{"compound": "Ag7Cu", "space_group": "Fm-3m", "system": "in the unit cell of Pt7Cu", "method": "SG4", "computed Eg [eV]": 0.00}
{"compound": "palmierite-type Ba3Nb2O8", "system": "-3% biaxial strain parallel to (10-10)", "method": "DSH", "computed Eg [eV]": 7.63}
{"compound": "Pb2SeTe", "space_group": "R-3m", "method": "BLYP", "computed Eg [eV]": 0.57, "experiment": "PbSe0.5Te0.5 (alloy, Fm-3m): band gap = 0.3 eV (300 K, optical gap)"}
{"compound": "ScAlN2", "space_group": "P4mm", "method": "HSE06", "computed Eg [eV]": 1.32}
{"compound": "W2GaC", "space_group": "P63/mmc", "system": "at p = 6 GPa", "method": "HSE06", "computed Eg [eV]": 0.00}
{"compound": "Nb5Hf", "space_group": "C2/m", "method": "HSE12s+SOC", "computed Eg [eV]": 0.00}
{"compound": "MgScNO", "space_group": "P4/mmm", "method": "r2SCAN+D3(BJ)-ATM", "computed Eg [eV]": 1.26}
{"compound": "IrC", "space_group": "P63/mmc", "method": "HSE06", "computed Eg [eV]": 0.00}
{"compound": "Ga2BiAsO8", "space_group": "Cmmm", "method": "revPBE0", "computed Eg [eV]": 2.15}
{"compound": "Ni5AuSn6", "space_group": "R-3", "system": "-2.25% biaxial strain in the (0001) plane", "method": "LDA", "computed Eg [eV]": 0.00}
{"compound": "Y2SbTe", "space_group": "R3m", "method": "PBEsol", "computed Eg [eV]": 0.00}
{"compound": "K2Na2GeO4", "space_group": "C2/m", "method": "DD-r2SCANH", "computed Eg [eV]": 3.59}
{"compound": "Sn4MgS5", "space_group": "R-3m", "method": "r2SCAN", "computed Eg [eV]": 0.00}
{"compound": "chalcopyrite BeSiAs2", "method": "HSE06", "computed Eg [eV]": 1.69}
{"compound": "lead(IV) sulfide (PbS2)", "space_group": "Fd-3m", "method": "DD-RSH-CAM", "computed Eg [eV]": 1.38}
{"compound": "TiWVC3", "space_group": "P3m1", "method": "HSE06", "computed Eg [eV]": 0.00}
{"compound": "CsCl-type RhIn", "space_group": "Pm-3m", "system": "-2% biaxial strain in the (001) plane", "method": "WC", "computed Eg [eV]": 0.00}
{"compound": "Nb2AlC", "space_group": "R-3m", "system": "-1.5% biaxial strain parallel to (0001)", "method": "r2SCAN", "computed Eg [eV]": 0.00, "experiment": "unstrained Nb2AlC (P63/mmc): band gap = 0 eV (a metal, no gap)"}
{"compound": "Ca6Se3O2", "space_group": "C2/m", "system": "-1% biaxial strain parallel to (001)", "method": "GW (G0W0@HSE06)", "computed Eg [eV]": 1.36}
{"compound": "CaAg2TiS4", "space_group": "I-4", "method": "HSE06", "computed Eg [eV]": 2.33}
{"compound": "C40 vanadium disilicide", "system": "+1% biaxial strain parallel to (11-20)", "method": "HSE06", "computed Eg [eV]": 0.00, "experiment": "unstrained VSi2 (P6222): band gap = 0 eV (a metal, no gap)"}
{"compound": "InAlSe2Te", "space_group": "Cm", "system": "-0.8% biaxial strain parallel to (001)", "method": "HSE06+D3(BJ)", "computed Eg [eV]": 0.00}
{"compound": "Sr2SiGeO6", "space_group": "Fm-3m", "method": "PBEsol", "computed Eg [eV]": 1.35}
{"compound": "Zn2TeSe", "space_group": "Cm", "system": "+0.8% biaxial strain in the (001) plane", "method": "HSE06", "computed Eg [eV]": 2.06, "experiment": "unstrained ZnSe0.5Te0.5 (alloy, F-43m): band gap = 2.12 eV"}
{"compound": "Sn3GeS2Se6", "space_group": "Pm", "method": "HSE06+D3(BJ)", "computed Eg [eV]": 0.86}
{"compound": "Hf2Mo2C3N", "space_group": "Pmmm", "method": "r2SCAN", "computed Eg [eV]": 0.00}
{"compound": "PdCu4", "space_group": "I4/m", "system": "uniaxial strain ∥ [001]: +1.5%", "method": "HSE12s", "computed Eg [eV]": 0.00}
{"compound": "Au2HgSiS2Se2", "space_group": "Fmm2", "method": "HISS+SOC", "computed Eg [eV]": 0.84}
{"compound": "Eu4PtPd", "space_group": "C2/m", "method": "LDA+U", "computed Eg [eV]": 0.00}
{"compound": "K4IClBr2", "space_group": "I-4", "method": "HSE06", "computed Eg [eV]": 4.88}
{"compound": "Sr2IrPtIn4", "space_group": "Amm2", "method": "HSEsol", "computed Eg [eV]": 0.00}
{"compound": "AlBNP", "space_group": "P3m1", "system": "biaxially strained by +1.5% in the (0001) plane, cell otherwise fixed", "method": "r2SCAN", "computed Eg [eV]": 1.63}